With optB88-vdW, we obtain for a free-standing 2D crystal of 3R-MoS2 (1L) a calculated minimum vertical band gap of 1.672 eV.
Calculations on ordered Ge0.25Si0.75 in Cmcm with GLLB-SC yield a calculated minimum vertical band gap of 0.919 eV.
Calculations on a free-standing 2D crystal of ordered WS1.2Se0.8 in Cm (2 layers thick) with PBE+D3(BJ) yield a calculated minimum vertical band gap of 1.628 eV.
Calculations on a free-standing 2D crystal of ordered In0.5Ga0.5Se in Pm (1L) with HSE06@PBE yield a calculated minimum vertical band gap of 2.581 eV.
Calculations on the ordered Ge0.5Sn0.5O2(010) surface in Cmmm (slab thickness = 13.1 Å) with PBE yield a calculated minimum vertical band gap of 1.052 eV.
In experiments on GaN (P63mc), the band gap is 3.4 eV (wurtzite, at Γ). Calculations on wurtzite GaN in P63mc with AM05 yield a calculated minimum vertical band gap of 1.990 eV.
With PBE0@PBE, we obtain for the (11-20) surface of Zn3SSeTe in P3m1 (4.1 Å film) a calculated minimum vertical band gap of 4.202 eV.
Calculations on the delafossite AgAlO2(11-20) surface in R-3m (slab thickness = 7.2 Å) with HSE06@PBE yield a calculated minimum vertical band gap of 2.774 eV.
In experiments on AlN (F-43m), the smallest direct gap is 5.93 eV (film, spectroscopic ellipsometry). With PBE+D4, we obtain for rock salt AlN a calculated minimum vertical band gap of 5.638 eV.
Calculations on the In2NP(11-20) surface in P3m1 (slab thickness = 9.7 Å) with WC yield a calculated minimum vertical band gap of 0.439 eV.
With HSE06, we obtain for the (11-20) surface of PbSnSTe in R3m (8.6 Å film) a calculated minimum vertical band gap of 1.419 eV.
Calculations on the MgCd2S3(010) surface in Imm2 (slab thickness = 12.2 Å) with HSE06@PBE yield a calculated minimum vertical band gap of 2.945 eV.
Calculations on the (010) surface of HfZrO4 in Pc (15.7 Å film) with HSE06 yield a calculated minimum vertical band gap of 5.308 eV.
Calculations on the (11-20) surface of CaCdAsBr in P-6m2 (7.2 Å film) with HSE06 yield a calculated minimum vertical band gap of 2.539 eV.
With PBE+D3(BJ), we obtain for the (10-11) surface of BeF2 in P6222 (10.0 Å film) a calculated minimum vertical band gap of 6.337 eV.
Calculations on the SnC(10-10) surface in P63mc (12.3 Å thick hydrogen-passivated film) with HSEsol yield a calculated minimum vertical band gap of 2.483 eV.
As measured, bulk CuTe2Br (P21/c) has an optical gap of 1.2 eV (single crystal, 298 K, spectral reflectance). With PBE, we obtain for the CuTe2Br(010) surface in P21/c (slab thickness = 9.6 Å) a calculated minimum vertical band gap of 0.252 eV.
As measured, GaP0.5As0.5 (alloy, F-43m) has a smallest direct gap of 2.04 eV (polycrystal, 1e+17 carriers per cm³, 300 K, electroreflectance). Calculations on ordered GaP0.5As0.5 in P-4m2 with HSE06@PBE yield a calculated minimum vertical band gap of 1.954 eV.
Calculations on the ordered Sn0.25Si0.75(100) surface in P2/m (11.4 Å thick hydrogen-passivated film) with PBEsol yield a calculated minimum vertical band gap of 0.537 eV.
With HSE06, we obtain for the (11-20) surface of Cd2PCl in P3m1 (6.5 Å film) a calculated minimum vertical band gap of 1.978 eV.
As measured, bulk SiC (3C, F-43m) has a smallest direct gap of 6.0 eV (298 K). With HSE06@PBE, we obtain for the 3C-SiC(110) surface (12.3 Å thick hydrogen-passivated film) a calculated minimum vertical band gap of 2.768 eV.
When bulk PtS (tetragonal, B17, P42/mmc) is measured, the optical gap is 0.8 eV (polycrystal). Calculations on the (101) surface of PtS in P42/mmc (12.2 Å film) with PBE yield a calculated minimum vertical band gap of 0.475 eV.
With RPBE, we obtain for the CaMg2Sb2(0001) surface in P-3m1 (slab thickness = 15.2 Å) a calculated minimum vertical band gap of 1.632 eV.
With PBEsol+D3, we obtain for the Ga3PAs2(100) surface in I-4m2 (slab thickness = 7.9 Å) a calculated minimum vertical band gap of 1.302 eV.
With HSE06, we obtain for a free-standing 2D crystal of SbBr3 in C2/m (2 layers thick) a calculated minimum vertical band gap of 3.098 eV.
Calculations on ordered Si0.5Ge0.5 in R-3m with HSE06@PBE yield a calculated minimum vertical band gap of 1.126 eV.
Calculations on Heusler TiFe2Sn in Fm-3m with r2SCAN yield a calculated minimum vertical band gap of 0.418 eV.
When Ga2O3 (R-3c) is measured, the smallest direct gap is 5.32 eV (corundum). With PBEsol, we obtain for corundum-type Ga2O3 a calculated minimum vertical band gap of 2.966 eV.
In experiments on bulk CaF2 (fluorite, Fm-3m), the smallest direct gap is 11.7 eV (single crystal, Γ15-Γ1 interband transition, above exciton peak, reflection spectra). With HSE06@PBE, we obtain for the CaF2(010) surface in Pmc21 (slab thickness = 4.2 Å) a calculated minimum vertical band gap of 8.368 eV.
Calculations on the (010) surface plane of sinoite (Si2N2O) (slab thickness = 11.0 Å) with PBE0@PBE yield a calculated minimum vertical band gap of 5.501 eV.
When BiSb3Te6 (alloy, R-3m) is measured, the band gap is 0.17 eV (FTIR absorption edge). Calculations on BiSb3Te6 in Pm with HSE06+D3(BJ) yield a calculated minimum vertical band gap of 0.250 eV.
Calculations on the (001) surface of wolframite InTaO4 in P2/c (5.2 Å film) with PBE yield a calculated minimum vertical band gap of 2.646 eV.